Computed values

At the r2SCAN+rVV10 level, alpha-CTa2 (P-3m1, no. 164) shows a cell length a of 3.103 Å and a lattice parameter c of 4.932 Å. Experiment gives it a = 3.104, c = 4.939 Å (anti-CdI2 type, neutron powder diffraction).

At the r2SCANh level, cubic Li2O (Fm-3m, no. 225) shows a cell length a of 4.559 Å. In the lab, it shows a = 4.619 Å (antifluorite).

According to RPBE, half-Heusler HfPdSn (F-43m) has a cell length a of 6.413 Å. As measured, it has a = 6.299 Å (diffraction).

According to DFT-PBE, L21 AlCu2Mn has a cell length a of 5.935 Å. Experiment gives it a = 5.949 Å.

According to DFT-r2SCAN, orthorhombic InLaO3 (Pnma, no. 62) has a cell length a of 5.950 Å, a cell parameter along the b axis of 8.251 Å and a lattice parameter c of 5.735 Å. As measured, it has a = 5.932, b = 8.214, c = 5.718 Å (powder XRD, on the paper's own axes).

According to r2SCANh, B20 MnSi (P213, no. 198) has a cell length a of 4.587 Å. Measurements on it find a = 4.548 Å (B20 (FeSi type)).

According to revPBE+D3, Sc5Ge3 (P63/mcm) has a cell length a of 7.844 Å and a lattice parameter c of 5.757 Å. Measurements on it find a = 7.939, c = 5.883 Å (Mn5Si3 type, x-ray diffraction).

According to vdW-DF-cx, CsCl-type AuEr has a cell length a of 3.514 Å. Experimentally, it has a = 3.535 Å (diffraction).

According to RPBE, monoclinic CeP2S7Tl2 (P21/c, no. 14) (remark: it relaxed far from the starting structure) has a cell length a of 10.266 Å, a cell parameter along the b axis of 6.938 Å, a lattice parameter c of 23.264 Å and an angle between the a and c axes of 112.15 deg.

According to r2SCAN+D4, Al2FeO4 spinel has a cell length a of 8.114 Å. When Al2FeO4 (Fd-3m) is measured, a = 8.135 Å (hercynite (spinel)).

According to vdW-DF2, chalcopyrite AgInSe2 (I-42d, no. 122) has a cell length a of 6.417 Å and a lattice parameter c of 12.344 Å. In experiments on AgInSe2 (I-42d), a = 6.102, c = 11.69 Å (chalcopyrite, 298 K).

At the BEEF-vdW level, tetragonal HgIn2Te4 (I-42m, no. 121) shows a cell length a of 6.372 Å and a lattice parameter c of 13.070 Å. Experimentally, HgIn2Te4 (I-42m) has a = 6.186, c = 12.37 Å (defect stannite).

According to r2SCAN0, rhombohedral OTl2 (R-3m, no. 166) has a cell length a of 3.513 Å and a lattice parameter c of 39.637 Å. As measured, OTl2 (R-3m) has a = 3.516, c = 37.84 Å (anti-CdI2 polytype, rhombohedral).

According to DFT-PBEsol, monoclinic B3Cd4O10Y (Cm, no. 8) has a cell length a of 7.892 Å, a cell parameter along the b axis of 15.659 Å, a lattice parameter c of 3.483 Å and an angle between the a and c axes of 99.88 deg.

At the vdW-DF3-opt2 level, L21 GaMnNi2 shows a cell length a of 5.758 Å. In the lab, GaMnNi2 (Fm-3m) shows a = 5.78 Å (austenite).

At the HSE06+D3 level, Mg3Cd (P63/mmc) shows a cell length a of 6.136 Å and a lattice parameter c of 4.979 Å. In experiments on it, a = 6.31, c = 5.08 Å (D0_19).